Simulation summary

According to r²SCAN+rVV10, CsAuC2 (space group P4/mmm) has a theoretical electronic band gap of 1.92 eV.
At the r²SCAN-L level, B4N2PAs (space group P3m1) shows a theoretical electronic band gap of 0.31 eV.
According to DFT-HSE06, Ca2PdCu (space group Fm-3m) has a theoretical electronic band gap of 0.00 eV.
At the DFT-HSE06 level, Ba2SrAl2MoO9 (space group P-3m1) shows a theoretical electronic band gap of 2.83 eV.
At the SG4 level, La2AsTe (space group R-3m) shows a theoretical electronic band gap of 0.00 eV.
According to RS-DDH, epsilon-indium monoselenide (uniaxially strained by +1.5% along [11-20]) has a theoretical electronic band gap of 1.09 eV. In the lab, unstrained InSe (P-6m2) shows a band gap of 1.31 eV (4 K, near-band-edge photoluminescence peak).
At the rVV10 level, Sn4Se5Te3 (space group P3m1) shows a theoretical electronic band gap of 0.00 eV.
At the HSE06+D3(BJ) level, TaWMo2S8 (space group P3m1) (+1.5% biaxial strain in the (0001) plane) shows a theoretical electronic band gap of 0.00 eV.
At the DFT-HSE06 level, Cd5ZnSe4Te2 (space group P3m1) shows a theoretical electronic band gap of 0.85 eV.
At the HISS level, D019 WIr3 (space group P63/mmc) shows a theoretical electronic band gap of 0.00 eV.
At the HISS+SOC level, CdAl2SeTe3 (space group P1) shows a theoretical electronic band gap of 2.67 eV.
According to DFT-PBEsol, Mg3CdO4 (space group Cmmm) (under an applied pressure of 5 GPa) has a theoretical electronic band gap of 2.43 eV.
According to WC, nickel disilicide (NiSi2) (space group I4/mcm) (in the NiAl2 lattice) has a theoretical electronic band gap of 0.00 eV.
According to DFT-r2SCAN, La2Mn2O3Te2 (space group I4/mmm) has a theoretical electronic band gap of 1.14 eV.
At the DFT-PBEsol level, CaMgRh2C2 (space group Fmmm) shows a theoretical electronic band gap of 0.00 eV.
At the DD-RSH-CAM level, Sr2ZnNAs (space group P21/m) (in the Ba2ZnNAs lattice) shows a theoretical electronic band gap of 1.15 eV.
At the N12-SX level, Ti2TaSi6 (space group C222) shows a theoretical electronic band gap of 0.00 eV.
At the optB88-vdW level, W2S3Te (space group Pm) shows a theoretical electronic band gap of 0.91 eV.
At the rVV10 level, GeSnS2Se2 (space group Pm) (remark: doubtful: the gap is so narrow that the bands may be crossed or inverted) shows a theoretical electronic band gap of 0.13 eV.
According to vdW-DF-cx, CaMgGe (space group Pnma) has a theoretical electronic band gap of 0.00 eV.
At the DFT-HSE06 level, Sc4As3S (space group Cmmm) ((001)-plane biaxial strain: +1%) shows a theoretical electronic band gap of 0.00 eV.
At the DFT (LDA) level, MgZn2Cl6 (space group C2/m) shows a theoretical electronic band gap of 4.16 eV.
According to r²SCAN+D3(BJ), CsSiSe3 (space group P-1) has a theoretical electronic band gap of 1.86 eV.
According to HSE03, Nb3Mn (space group Cmmm) has a theoretical electronic band gap of 0.00 eV.